Hf2S2SeTe [Pm] was studied in HSE12s, where its calculated lowest direct band-gap energy E$_{dir}$ equals 0.579 eV.
beta-TeO2 [Pbca] (-4.5% biaxial strain in the (001) plane, other dimensions held) was studied in RS-DDH, where its calculated lowest direct band-gap energy E$_{dir}$ equals 3.501 eV. Measurements on unstrained TeO2 (Pbca) find an optical gap of 3.7 eV (optical absorption).
BS [Fmm2] was studied in vdW-DF3-opt1, where its calculated lowest direct band-gap energy E$_{dir}$ equals 3.128 eV.
C6H14Fe2N4O4Se2 [P-1] was studied in HISS, where its calculated lowest direct band-gap energy E$_{dir}$ equals 2.634 eV and its directional harmonic mean hole mass ⟨1/m$_{h}$*⟩⁻¹ equals 2.397 m0.
Within HSE06 hybrid DFT, F$_{8}$Na$_{3}$Ta [C2/c] (+2% biaxial strain in (100), no Poisson relaxation) is found to have a calculated lowest direct band-gap energy E$_{dir}$ of 7.114 eV.
BrH$_{3}$Sn [Cmc2$_{1}$] was studied in HSE06+D3, where its calculated lowest direct band-gap energy E$_{dir}$ equals 5.217 eV and its directional harmonic mean hole mass ⟨1/m$_{h}$*⟩⁻¹ equals 1.303 m0.
IrPSb [P2$_{1}$/c] (+1.6% equibiaxial strain in (001)) was studied in DFT-LDA, where its calculated lowest direct band-gap energy E$_{dir}$ equals 1.147 eV.
I$_{6}$Na$_{2}$Pd [R$\bar{3}$] was studied in vdW-DF-cx, where its calculated lowest direct band-gap energy E$_{dir}$ equals 0.560 eV.
Within r2SCANh, GeLu$_{2}$Te [I$\bar{4}$2d] (lattice fixed to that of In$_{2}$GeTe) is found to have a calculated lowest direct band-gap energy E$_{dir}$ of 0.944 eV.
Within HSE06 hybrid DFT, La$_{2}$N$_{4}$NbO$_{2}$Ta [Pm] is found to have a calculated lowest direct band-gap energy E$_{dir}$ of 2.488 eV.
hexagonal LiO [P6$_{3}$/mmc] ([1$\bar{1}$00] axis strained uniaxially by -1.5%) was studied in DFT (PBEsol), where its calculated lowest direct band-gap energy E$_{dir}$ equals 2.090 eV. Experimentally, unstrained LiO (P63/mmc) has an optical gap of 3.0 eV (powder, 295 K, UV/Vis diffuse reflectance).
Within rVV10, C$_{20}$H$_{18}$ [C2] (under an applied pressure of 1.5 GPa) is found to have a calculated lowest direct band-gap energy E$_{dir}$ of 2.975 eV.